First-principles data

Calculations on Mg2HfAu2Ga2 [R-3m] with r2SCAN yield a volume of 18.5 Å³/atom.
Calculations on AgCrTe2 [Cm] with PBEsol (remark: not the ground state) yield a formation energy of -0.05 eV/atom.
Calculations on NaP3O4Br2 [Amm2] with PBEsol yield a formation energy of -1.07 eV/atom.
Calculations on hexagonal gallium telluride with TASK yield a calculated band gap of 1.06 eV. In the lab, GaTe (P63/mmc) shows a smallest direct gap of 1.45 eV (film, optical transmission).
Calculations on Ba6Ni5O15 [R32] (+1% biaxial strain in the (10-10) plane) with AK13 yield a magnetic moment of 0.08 μB/atom.
Calculations on MgVI4 [C2/m] (uud spin arrangement) with HSE06+D3(BJ) yield a magnetic moment of 0.17 μB/atom.
Calculations on Sc2In2Al3As7 [Cm] with r2SCAN yield a density of 5.388 g/cm³, a mean distance to the nearest neighbour of 2.645 Å, a lattice constant a of 12.16 Å, a lattice constant b of 5.489 Å, a lattice constant c of 8.635 Å and a β of the conventional cell of 98.45 °.
With PBEsol, we obtain for PbSnZnSe3 [P3m1] (remark: doubtful: the gap is so narrow that the bands may be inverted) a hole mass (harmonic mean over directions) of 0.433 m_e.
With SevenNet-0 (machine-learned potential), we obtain for Y2Zr2S7 [Fd-3m] (remark: without LO-TO splitting) a highest zone-center phonon of 366 cm-1.
Calculations on ordered Sn2CTe0.5Se0.5 [P-6m2] with HSE06 yield a volume of 20.0 Å³/atom.
With rev-vdW-DF2+SOC, we obtain for dhcp cobalt [P63/mmc] a calculated band gap of 0.00 eV. Measurements on Co (phase not stated) find a band gap of 0 eV (a metal, no gap).
With rSCAN, we obtain for MgVO3 [Cmcm] (under biaxial strain of -3% in the (010) plane) a magnetic moment of 0.20 μB/atom.
With HSE06+D3, we obtain for Cd3SiS2F6 [P-3m1] a calculated band gap of 4.11 eV.
With PBEsol, we obtain for VRh7 [P-6m2] (same cell size and shape as VCo7) a density of states within about 0.2 eV of the Fermi level of 0.788 states/eV per atom, a shear modulus (Hill average) of 297.9 GPa, a Young's modulus (Hill average) of 799.2 GPa, an elastic constant C11 of 1297 GPa, an elastic constant C12 of 636.0 GPa and an elastic constant C13 of 571.0 GPa.
Calculations on YGaN2 [C2/m] with r2SCAN yield an electron effective mass of 0.44 m_e.
With HSE06, we obtain for K2HgSiTe4 [I-42m] (-0.75% uniaxial strain along [001]) a lattice constant a of 8.675 Å, a lattice constant c of 7.217 Å, a density of 4.997 g/cm³, a mean distance to the nearest neighbour of 2.843 Å, a shortest distance from K to its first shell of neighbours of 3.598 Å and a longest distance from K to its first shell of neighbours of 3.843 Å.
With PBEsol, we obtain for MnCuZn6 [P4/mmm] (under biaxial strain of +1% in the (001) plane) a strain normal to the (001) plane of -1.382 %.
With rev-vdW-DF2, we obtain for CuSb2Se6 [C2/m] a density of states within about 0.2 eV of the Fermi level of 0.456 states/eV per atom.
Calculations on Pb2YNbO6 [C2/m] with r2SCAN yield a calculated band gap of 2.48 eV.
With evGW@r²SCAN, we obtain for Ag3ClI2 [Imm2] a calculated smallest direct gap of 2.987 eV.
Calculations on Pt2CoAl4 [P4/mmm] with HISS yield an elastic constant C13 of 124.9 GPa, an elastic constant C33 of 232.6 GPa, an elastic constant C44 of 87.61 GPa, a largest spin moment on one atom of 1.721 μB, a Poisson's ratio (Hill average) of 0.298 and a longitudinal speed of sound in a polycrystal of 5.418 km/s.
With SevenNet-l3i5 (machine-learned potential), we obtain for Ni5Si [C2/m] (remark: without LO-TO splitting) a highest zone-center phonon of 299 cm-1.
With B3PW91, we obtain for C2H2N2Se [Pnma] a calculated band gap of 3.05 eV.
With r²SCAN+D3(BJ), we obtain for C10H24P2O4 [C2/m] (uniaxial strain ∥ [001]: +2%, transverse dimensions constant) an energy relative to the unstrained cell of 0.319 meV/atom and a uniaxial stress, positive in tension of 0.234 GPa.
Calculations on NiAg2Mn2O6 [R3] with PBEsol+DMFT yield a largest lasting moment of a d shell in the paramagnet of 2.950 μB and a largest instantaneous moment of a d shell of 3.131 μB.
With SevenNet-l3i5 (machine-learned potential), we obtain for TiAu2Ga [P4/mmm] (remark: doubtful: it relaxed to a cell whose proportions differ from the given one's by over 8%) a lowest optical phonon at the zone centre (negative if imaginary) of 42.59 cm⁻¹.
With HSE06, we obtain for B2 cesium bromide (under biaxial strain of -1.6% in the (110) plane) a density of 4.351 g/cm³, a mean distance to the nearest neighbour of 3.716 Å, a shortest distance from Cs to its first shell of neighbours of 3.716 Å, a longest distance from Cs to its first shell of neighbours of 3.786 Å and a strain normal to the (110) plane of 1.199 %. Experiment gives unstrained CsBr (CsCl type, Pm-3m) a density of 4.44 g/cm³ (293 K).
Calculations on titanium [R-3m] with EAM (force field) yield a volume of 17.9 Å³/atom. Experimentally, Ti (P63/mmc) has a volume of 17.64 Å³/atom (diffraction).
Calculations on C6H7NO3 [P21/m] (at 1.5 GPa) with HSE03 yield an electron effective mass of 2.45 m_e.
With PBEsol, we obtain for NiSn2 [I4/mcm] a density of states within about 0.2 eV of the Fermi level of 0.461 states/eV per atom.
With HSE06, we obtain for K2CaHfSe4 [P2/m] a volume of 27.9 Å³/atom.
Calculations on Cu2InMnSe4 [I-42m] with MACE-MPA-0 (machine-learned potential) yield a volume of 24.0 Å³/atom.